SiTeH₂ (space group Cm, #8) by rVV10 => mean atomic volume 23.0 Å^3/atom
Au₂BrI (space group P4̄2₁m, #113) by rVV10 => mean atomic volume 30.5 Å^3/atom
Nb₂NiSi₂ (space group P4/mbm, #127) by DFT-HSE06 => mean atomic volume 14.2 Å^3/atom
Ca₂Pd₂Li (space group Immm, #71) by DFT-r2SCAN => mean atomic volume 21.4 Å^3/atom
WRu₂Ni (space group P4/mmm, #123), +1% axial strain in the [001] direction by DFT-HSE06 => mean atomic volume 13.1 Å^3/atom
TaSe₂ (space group R3̄m, #166) by r²SCAN+D3(BJ) => mean atomic volume 22.4 Å^3/atom; vs experiment: TaSe2 (P63/mmc): volume = 21.75 Å³/atom (diffraction)
CoCrF6 (space group R-3) by PET-OMat-S (machine-learned potential) (remark: not the ground state) => mean atomic volume 12.6 Å^3/atom
15R-ZnS (space group R3m, #160), (0001) in-plane biaxial strain of -0.8% by AM05+U => mean atomic volume 18.7 Å^3/atom; vs experiment: unstrained ZnS (15-layer polytype, R3m): volume = 19.85 Å³/atom (diffraction)
CsPbBiI₆ (space group P312, #149) by PET-MAD-S 1.6 (machine-learned potential) => mean atomic volume 54.2 Å^3/atom
BeCd₄STe₄ (space group Imm2, #44) by N12 => mean atomic volume 29.6 Å^3/atom
IF (space group Cmcm) by PET-MAD-S 1.6+D3(BJ) (machine-learned potential) (remark: doubtful: it relaxed to a cell whose proportions differ from the given one's by over 8%) => mean atomic volume 26.8 Å^3/atom
Hg₄SSe₂Te (space group Pmm2, #25) by HISS => mean atomic volume 29.3 Å^3/atom
Ag₂HgGeS₂Te₂ (space group Fmm2, #42) by DFT (LDA) => mean atomic volume 26.0 Å^3/atom
rock-salt CdS (space group Fm-3m), +1% biaxial strain in the (001) plane by DFT-r2SCAN => mean atomic volume 20.6 Å^3/atom; vs experiment: unstrained CdS (F-43m): volume = 24.81 Å³/atom (diffraction)
MnCr2S4 (space group P-1) by DFT-PBEsol => mean atomic volume 15.7 Å^3/atom; vs experiment: MnCr2S4 (Fd-3m): volume = 18.45 Å³/atom (diffraction)
SO₂Cl₂ (space group Fdd2, #43), at 6 GPa by optB88-vdW => mean atomic volume 16.5 Å^3/atom